ClF5 (Cmc21); rev-vdW-DF2 (remark: doubtful: two programs disagree under rev-vdW-DF2); mean electron effective mass: 3.62 electron masses
Ni2Cu4Al (R3m), -1.6% biaxial strain in the (0001) plane; HSE03 (remark: doubtful); spin polarisation near the Fermi level: -16.33 %
ZrAl2PbO6 (R32); QSGW; theoretical band gap: 4.3 eV
2H-MoSSe (P63mc); r2SCAN+rVV10; bulk modulus: 47 GPa
Ti2ScN3 (P-3m1); r2SCAN; volume: 10 Å³ per atom
Pd3FeB4 (Pmm2), up-up-down spin configuration; AM05 (remark: doubtful); energy relative to the parallel start: -0.073 meV per Fe atom
PdCo3 (P6_3/mmc), ferromagnetic; v2-sregTM; density of states within about 0.2 eV of the Fermi level: 0.591 states/eV per atom; spin polarisation near the Fermi level: -53.40 %; largest spin moment on one atom: 1.876 μB
Cu2NiIr3 (P4mm); PBEsol; density of states within about 0.2 eV of the Fermi level: 0.964 states/eV per atom
ordered Ge0.5Si2Sn0.5C2 (I-4); PET-OMat-S (machine-learned potential); elastic constant C44: 149.0 GPa; Poisson's ratio (Hill average): 0.191; Vickers hardness (empirical estimate): 17.95 GPa; longitudinal speed of sound in a polycrystal: 8.440 km/s; transverse speed of sound in a polycrystal: 5.215 km/s; elastic Debye temperature: 721.7 K
CrTa11 (Cmmm), at 4 gigapascals; r2SCAN; density of states within about 0.4 eV of the Fermi level: 1.174 states/eV per atom
YScGa2N4 (I-4m2); r2SCANh; theoretical smallest direct gap: 2.617 eV; median energy of the optical transitions: 6.734 eV
Kr (krypton) (Fm-3m); r2SCAN+D3(BJ); mean electron effective mass: 0.47 electron masses [expt.: Kr (solid, Fm-3m): electron mass 0.5 m_e (from Wannier series of methyl iodide impurity, impurity absorption spectra)]
chalcopyrite copper aluminum ditelluride, +3% (001) biaxial strain; r2SCAN; theoretical smallest direct gap: 1.477 eV [expt.: unstrained CuAlTe2 (I-42d): band gap 2.18 eV (single crystal, 80 K, absorption edge from transmission and reflection)]
Fe7Zr4Ge6 (Im-3m), +3% (001) biaxial strain; PBEsol (remark: doubtful); volume: 15 Å³ per atom
AlGa2B2As5 (R3m), 40% unlike-species pairs, R3m ordering; HSE06; volume: 19 Å³ per atom
Pb4Ge7C5 (Pm), at 10 gigapascals; r2SCAN; lattice constant a: 5.308 Å; lattice constant b: 3.109 Å; lattice constant c: 16.71 Å; density: 8.416 g/cm³; mean distance to the nearest neighbour: 2.038 Å; shortest distance from C to its first shell of neighbours: 1.422 Å
Ti5In (Cmmm), +1.5% uniaxial strain along [010]; r2SCAN; lattice constant a: 4.130 Å; lattice constant b: 12.73 Å; lattice constant c: 4.077 Å; density: 5.486 g/cm³; mean distance to the nearest neighbour: 2.867 Å; shortest distance from In to its first shell of neighbours: 2.902 Å
Co2RhInC (P4/mmm); SevenNet-0 (machine-learned potential); elastic constant C44: 29.87 GPa; Poisson's ratio (Hill average): 0.387; longitudinal speed of sound in a polycrystal: 5.530 km/s; transverse speed of sound in a polycrystal: 2.373 km/s; elastic Debye temperature: 346.9 K
SmB5C (P4mm); SevenNet-l3i5 (machine-learned potential); lowest optical phonon at the zone centre (negative if imaginary): 111.6 cm⁻¹
CdMg2S2Te (Cmc2_1), +4.5% biaxial strain parallel to (001), zero out-of-plane strain; PBEsol; mean electron effective mass: 0.18 electron masses
Pt6Ba2Si (C2/m), cell parameters taken from Ca2Pt6Si; r2SCAN; theoretical band gap: 0.0 eV
NiPd2IrSi4 (Pm); PBEsol; density of states within about 0.4 eV of the Fermi level: 0.247 states/eV per atom
SnSr2F8 (C2/m); PET-MAD-S 1.6+D3(BJ) (machine-learned potential); lowest optical phonon at the zone centre (negative if imaginary): 90.19 cm⁻¹
Ir10NbZr (C2/m); PBEsol; elastic Debye temperature: 429.4 K